Computed values

Task: estimate the PBE result for SbAsO3 (F-43m).
Answer: volume per atom 20.2 Å³/atom
As measured, SbAsO3 (P21/c) has a volume of 16.22 Å³/atom (diffraction).

Q: What does PBEsol give for Ni₂₂ZnB₆ (Fm3̄m)?
A: The density is 8.58 g/cm³ and the total DOS at the Fermi energy is 0.81 per eV per atom.

Q: What does r2SCAN give for WOsB (Ima2)?
A: The magnetic moment per atom is 0.00 μB per atom.

Task: estimate the r²SCAN+U+rVV10 result for CsCoCl₃ (P6₃/mmc).
Answer: density 3.74 g/cm³ and formation energy with respect to competing phases -23 meV atom⁻¹

Q: What does HSE06 give for Sr2RhTaO6 (I4/m)?
A: The computed E_g is 3.06 eV.

Q: What does PBE give for Ho₂Cr₂C₃ (C2/m) (remark: 4f levels left out)?
A: The computed E_g is 0.00 eV.

Task: estimate the r2SCAN result for KGd₄N₄F (I4/m).
Answer: heat of formation -1.84 eV per atom

Q: What does r²SCAN+rVV10 give for 1T-TiSeS?
A: The density is 4.25 g/cm³, the formation energy with respect to competing phases is -4 meV atom⁻¹, the cohesive energy is 4.98 eV per atom and the total DOS at the Fermi energy is 0.11 per eV per atom.